Calculated properties

Task: estimate the r2SCAN meta-GGA result for a (11-20)-oriented surface of Cr2RhN (space group R3m) (5.4 Å thin film) (remark: doubtful).
Answer: surface energy γ 2.62 J/m^2

Task: estimate the DD-RSH-CAM result for the point defect Sb(Se) in ordered Mg0.75Hg0.25Se (space group P-43m) (1/16 substitution).
Answer: total magnetic moment per cell 1 μ_B and largest on-site spin moment 0.309 μ_B

Q: What does HSE06 hybrid DFT give for a (110)-oriented surface of Ir2O2F3 (space group C2/c) (8.7 Å thin film) (remark: doubtful)?
A: The calculated band-gap energy is 0.26 eV.

Task: estimate the DFT (PBEsol) result for a (110)-oriented surface of CsFe2Se3 (space group Cmcm) (14.8 Å thin film).
Answer: surface energy γ 0.13 J/m^2

Q: What does HSE06 hybrid DFT give for the (100) surface of LaBS3 (space group P21/m) (5.0 Å film)?
A: The calculated Eg^dir is 2.784 eV.
Experimentally, bulk LaBS3 (Pna21) has a band gap of 2.9 eV (powder, diffuse reflectance).

Q: What does r2SCAN meta-GGA give for Li2CdGeSe3Te (space group Cm)?
A: The calculated band-gap energy is 1.45 eV.

Task: estimate the v2-sregTM result for MoRh2Al (space group P4/mmm).
Answer: density of states N(E) averaged over approximately EF ± 0.2 eV 0.379 states/eV per atom and average vF 5.241 10⁵ m/s

Task: estimate the DFT (PBEsol) result for the neutral point defect Vac(Sb) (4-fold site) in MgLa2Ni4Sb3 (space group P-4m2) (30-atom supercell, referenced to the pure elements).
Answer: formation energy 3.88 eV

Q: What does SG4 give for a (010)-oriented surface of Pd3Ge (space group Pnma) (11.6 Å thin film)?
A: The electron work function is 4.41 eV.

Task: estimate the r2SCAN meta-GGA result for the neutral point defect Zn(Ag) in Mg3Y3Ag2Zn (space group P31m) (27-atom supercell, referenced to the pure elements).
Answer: formation energy -0.09 eV

Q: What does HSE06 hybrid DFT give for LaCoAs2 (space group C2/m) (remark: doubtful: the cell isn't fully relaxed)?
A: The density of states N(E) averaged over approximately EF ± 0.4 eV is 0.203 states/eV per atom, the spin polarization near the Fermi level is -30.99 % and the largest on-site spin moment is 2.202 μ_B.

Q: What does HSE06 hybrid DFT give for InGa5P3As3 (space group Pmm2)?
A: The calculated widest DOS gap near the Fermi level EF is 1.741 eV and the calculated energy gap between occupied and unoccupied states is 1.741 eV.